Formula, Space group, Case, measured, Method, Remark, Cell volume per atom [Å³ per atom]
NbPdGe, "P6₃mc, #186", -, -, optB86b-vdW, -, 16.1
AgGa₄AlSe₈, "P4̄2m, #111", -, -, r²SCAN+SOC, -, 25.0
Ni₂CuAl, "Fm3̄m, #225", -, -, MS-B86bl, -, 11.3
tantalum phosphide (TaP), "I4₁md, #109", -, -, DFT (LDA), -, 15.3
Ti₄MoPd₃, "P4/mmm, #123", -, -, r²SCAN+SOC, -, 15.6
SrCa₂PbTe₃Se, "Pm, #6", -, -, r²SCAN-L, -, 32.7
Nb₂VMo, "C2, #5", -, -, DFT-r2SCAN, -, 16.2
zinc-blende aluminum arsenide, -, under an applied pressure of 6 GPa, AlAs (F-43m) at ambient pressure: volume = 22.67 Å³/atom (diffraction), GFN1-xTB (tight binding), -, 20.2
chalcopyrite magnesium silicon nitride, -, -, -, PET-OMat-S+D3(BJ) (machine-learned potential), -, 10.5
LiFePb₂O₆, "R3, #146", -, -, DFT-r2SCAN, -, 11.4
GaAl4N5, I-4, -, -, PET-MAD-S 1.6 (machine-learned potential), -, 10.6
Sr2Mn2OSe2F2, I4/mmm, -, -, HISS, -, 18.1
ScInBiO₂, "I4mm, #107", +1.2% biaxial strain parallel to (001), -, DFT-PBEsol, -, 18.2
In₂Al₄N₃P₃, "Cm, #8", -, -, DFT-HSE06, -, 16.5
PdSnSe₄, "C2/m, #12", -, -, DFT (LDA), -, 22.0
ZnSbP, I212121, -, -, MACE-MPA-0 (machine-learned potential), -, 23.6
Ga7AlTe8, P3m1, -, -, rVV10, -, 31.7
Ba₂Ca₂Au₄As₃P, "Cm, #8", -, -, DFT-PBEsol, -, 23.6
MgCu2VTe4, I-42m, -, -, r²SCAN+rVV10, -, 27.9
In₂TeS, "Pmn2₁, #31", uniaxial strain ε = +2% along [001], -, DFT-r2SCAN, -, 29.9
CaGa₂As₂, "R3̄m, #166", -, -, PET-OMAD-S (machine-learned potential), -, 22.6
Zr₂Zn₂GaGe, "P6̄m2, #187", -, -, HSEsol, -, 16.6
Mg2SiSe4, I-42m, -, -, MS-PBEl, -, 28.0
V₃Ge₂Sn, "P3m1, #156", -, -, DFT-PBEsol, doubtful, 18.7
Sc₃Sb₂, "R3̄m, #166", -, -, OFR2, -, 25.3
CdAg₂Zn, "C2/m, #12", -, -, PET-OMat-S (machine-learned potential), doubtful: it relaxed to a cell whose proportions differ from the given one's by over 8%, 17.9
face-centered cubic gold, -, uniaxial strain ε = +3% along [001], "unstrained Au (Fm-3m): volume = 16.88 Å³/atom (293 K, diffraction)", PET-MAD-S 1.6 (machine-learned potential), -, 17.9
MoGeSi, "I4mm, #107", -, -, DFT (LDA), -, 13.8
Ga₃PSb₂, "P3m1, #156", -, -, DFT-PBEsol, -, 25.6
YSc2AlO6, R3, -, -, DFT-PBEsol, -, 12.3
TiPtCu₂, "P4/mmm, #123", -, -, DFT-HSE06, "doubtful: a missing or small moment may come from starting with too little spin, or none", 13.9
BSi₂P, "I4̄2d, #122", -, -, DFT (LDA), -, 14.9